Calculated properties

InB4N5 (Imm2) by MS2 → median photon energy of the optical transitions 10.36 eV
PbMoSe4 (P-1) by DFT-PBEsol → lowest optical-branch frequency at the BZ center (negative for an imaginary mode) 26.15 cm-1
monoclinic benzene (C₆H₆), at p = 1 GPa by HSE06+D3 (remark: doubtful) → hole effective mass (harmonic mean over directions) 2.173 m_0
InScGe₂O₇ (No. 5) by DFT-PBEsol → lowest optical-branch frequency at the BZ center (negative for an imaginary mode) 30.94 cm-1
Ti₃ZrBi₂P₂ (No. 156), with the lattice vectors of Hf₃ZrBi₂P₂ by PET-OMat-S (machine-learned potential) → polycrystalline shear modulus in the Voigt-Reuss-Hill approximation 41.92 GPa, modulus of elasticity (Hill average) 103.2 GPa, elastic stiffness coefficient c11 113.7 GPa, elastic stiffness coefficient c12 46.00 GPa, elastic stiffness coefficient c13 35.07 GPa, elastic stiffness coefficient c33 115.0 GPa
Pb₂STe (No. 166), R3̄m site ordering, fraction of unlike pairs = 25% by PET-OMAD-S (machine-learned potential) → cell volume per atom 29 A^3/atom
HfTe (No. 129), +1.2% (001) biaxial strain by r2SCAN+D3(BJ) → cell volume per atom 25 A^3/atom
C₄O₂S₄ (No. 14) by B3LYP → calculated direct gap Eg,dir 3.984 eV
UCo₄Sn (No. 216) by DFT-PBEsol (remark: without LO-TO splitting) → top zone-centre optical mode 349 cm-1
americium dioxide (AmO₂) (No. 141) by DFT-PBEsol → maximum local spin moment 5.254 μB, energy relative to the fluorite phase 157.4 meV atom⁻¹
Fe-langasite Sr₃Fe₃Si₂NbO₁₄, uud spin arrangement by PBEsol+SOC (remark: doubtful: differences from other cells or methods may come from unequal k-meshes, smearings or other settings) → maximum local spin moment 3.876 μB [observed: Sr3Fe3Si2NbO14 (P321): ordered moment = 3.87 μB (for Fe, 1.8 K, neutron powder diffraction)]
Ba₂SrIrSe₆ (No. 225) by MS2 (remark: doubtful: a missing or small moment may come from starting with too little spin, or none) → DOS near EF (about ±0.2 eV) 1.401 states/eV per atom
ZnSnGePAs (No. 1) by optB86b-vdW → DOS near EF (about ±0.2 eV) 0.042 states/eV per atom
potassium cyanide (KCN) (No. 160), at p = 10 GPa by TPSS → hole effective mass (harmonic mean over directions) 3.142 m_0
NbSn₂ (No. 70), +0.8% (001) biaxial strain by DFT-r2SCAN → lattice parameter a 5.735 Å, cell length b 9.968 Å, cell length c 19.10 Å, mass per unit volume 8.037 g/cm³, mean nearest-neighbour distance 2.903 Å, shortest Sn nearest-neighbour distance 2.868 Å [observed: NbSn2 (Fddd): a = 5.648, b = 9.86, c = 19.127 Å (diffraction, on the paper's own axes); unstrained NbSn2 (Fddd): density = 8.08 g/cm³]
C10H8As3O6Ta (C2) by r2SCAN+D3(BJ) → CBM effective mass 1.08 m_0
Ge₈SiC₇ (No. 156), at p = 1.5 GPa by r2SCAN+rVV10 → lattice parameter a 2.907 Å, cell length c 29.11 Å, mass per unit volume 5.402 g/cm³, mean nearest-neighbour distance 1.888 Å, shortest Si nearest-neighbour distance 1.829 Å, longest Si–neighbour distance in the first coordination sphere 1.829 Å
Ta₃Ru (No. 123), -1.5% (001) biaxial strain by PBEsol+DMFT → long-time d-shell moment in the paramagnet (maximum over sites) 0.065 μB, maximum equal-time d-shell moment 1.500 μB, mass enhancement factor 1.032
V₄Re₃ (No. 166) by DFT-PBEsol → enthalpy of formation -0.4 eV atom⁻¹
C₆H₁₄P₄O₄Te₂ (No. 2) by HSE06+D3(BJ) → CBM effective mass 0.80 m_0
Fe₅Ru₄Si₃ (No. 44) by SevenNet-0 (machine-learned potential) → cell volume per atom 12 A^3/atom
CaGeTe₂ (No. 123) by optB88-vdW → CBM effective mass 0.11 m_0
InAg₂Sb (No. 123) by DFT-r2SCAN → enthalpy of formation 0.2 eV atom⁻¹
lithium tantalate (LiTaO₃) (No. 167), under +6.75% shear between [0001] and [11̄00] by G0W0+BSE → BSE refractive index at 589 nm 2.409 [observed: unstrained LiTaO3 (R3c): refractive index = 2.18 (at 633 nm, zero field)]